{"compound": "PdK₂F₆", "space_group": "Fm3̄m", "method": "SevenNet-0+D3(BJ) (machine-learned potential)", "v_L (polycrystal) [km/s]": 3.388, "v_t (polycrystal) [km/s]": 1.721, "Debye temperature from elastic wave velocities [K]": 228.3}
{"compound": "CuK₂PCl₆", "space_group": "Fm3̄m", "method": "rev-vdW-DF2", "v_L (polycrystal) [km/s]": 4.703, "v_t (polycrystal) [km/s]": 2.442, "Debye temperature from elastic wave velocities [K]": 283.5}
{"compound": "open-framework Si (Si24)", "space_group": "Cmcm", "method": "LDA", "v_L (polycrystal) [km/s]": 8.128, "v_t (polycrystal) [km/s]": 4.611, "Debye temperature from elastic wave velocities [K]": 549.3, "observed": "Si (Fd-3m): longitudinal speed of sound 9.04 km/s, transverse speed of sound 5.35 km/s (298 K, isotropic average from elastic moduli), Debye temperature 630 K (approximate value)"}
{"compound": "rocksalt ScN", "method": "LDA", "v_L (polycrystal) [km/s]": 10.22, "v_t (polycrystal) [km/s]": 6.309, "Debye temperature from elastic wave velocities [K]": 934.7, "observed": "Debye temperature 721 K"}
{"compound": "FeMn", "space_group": "Pm3̄m", "method": "PET-OMat-S (machine-learned potential)", "v_L (polycrystal) [km/s]": 6.288, "v_t (polycrystal) [km/s]": 3.115, "Debye temperature from elastic wave velocities [K]": 466.9}
{"compound": "cubic perovskite AlYO₃", "space_group": "Pm3̄m", "method": "SevenNet-l3i5 (machine-learned potential)", "v_L (polycrystal) [km/s]": 8.285, "v_t (polycrystal) [km/s]": 4.819, "Debye temperature from elastic wave velocities [K]": 731.9, "observed": "AlYO3 (Pnma): longitudinal speed of sound 8.127 km/s (isotropic value from measured K); AlYO3 (perovskite structure, Pnma): transverse speed of sound 4.57 km/s (polycrystal)"}
{"compound": "PdPtSi", "space_group": "F4̄3m", "method": "PET-OMat-S (machine-learned potential)", "v_L (polycrystal) [km/s]": 4.345, "v_t (polycrystal) [km/s]": 1.741, "Debye temperature from elastic wave velocities [K]": 234.5}
{"compound": "rock-salt ZnO", "space_group": "Fm-3m", "method": "CHGNet 0.3.0 (machine-learned potential)", "v_L (polycrystal) [km/s]": 5.617, "v_t (polycrystal) [km/s]": 2.494, "Debye temperature from elastic wave velocities [K]": 387.0, "observed": "ZnO (P63mc): longitudinal speed of sound 6350 m/s, transverse speed of sound 2.945 km/s (300 K); ZnO (wurtzite, P63mc): Debye temperature 400 K (300 K)"}
{"compound": "HgCs₂S", "space_group": "Fm3̄m", "method": "PET-OMAD-S+D3(BJ) (machine-learned potential)", "v_L (polycrystal) [km/s]": 2.415, "v_t (polycrystal) [km/s]": 1.289, "Debye temperature from elastic wave velocities [K]": 134.1}
{"compound": "Li3As", "space_group": "Pm-3m", "method": "PET-OMAD-S (machine-learned potential)", "v_L (polycrystal) [km/s]": 4.657, "v_t (polycrystal) [km/s]": 2.115, "Debye temperature from elastic wave velocities [K]": 289.9}
{"compound": "cuprite (Cu₂O)", "method": "CHGNet 0.3.0 (machine-learned potential)", "v_L (polycrystal) [km/s]": 4.864, "v_t (polycrystal) [km/s]": 0.525, "Debye temperature from elastic wave velocities [K]": 75.85, "observed": "longitudinal speed of sound 4.5 km/s (single crystal), Debye temperature 188 K"}
{"compound": "half-Heusler BiNiLu", "method": "PBE+U", "remark": "doubtful", "v_L (polycrystal) [km/s]": 3.625, "v_t (polycrystal) [km/s]": 2.089, "Debye temperature from elastic wave velocities [K]": 248.3}
{"compound": "MnFePdNi5", "space_group": "Immm", "method": "GGA-PBEsol", "v_L (polycrystal) [km/s]": 6.139, "v_t (polycrystal) [km/s]": 3.366, "Debye temperature from elastic wave velocities [K]": 497.1}
{"compound": "Al3RhN", "space_group": "Pm-3m", "system": "on the lattice of Fe3RhN", "method": "PET-OMat-S (machine-learned potential)", "v_L (polycrystal) [km/s]": 7.564, "v_t (polycrystal) [km/s]": 3.419, "Debye temperature from elastic wave velocities [K]": 512.2}
{"compound": "ZrSi", "space_group": "Fm3̄m", "method": "LDA", "v_L (polycrystal) [km/s]": 6.106, "v_t (polycrystal) [km/s]": 3.161, "Debye temperature from elastic wave velocities [K]": 397.5}
{"compound": "cubic perovskite PbGeO₃", "method": "LDA", "v_L (polycrystal) [km/s]": 6.056, "v_t (polycrystal) [km/s]": 3.528, "Debye temperature from elastic wave velocities [K]": 523.2}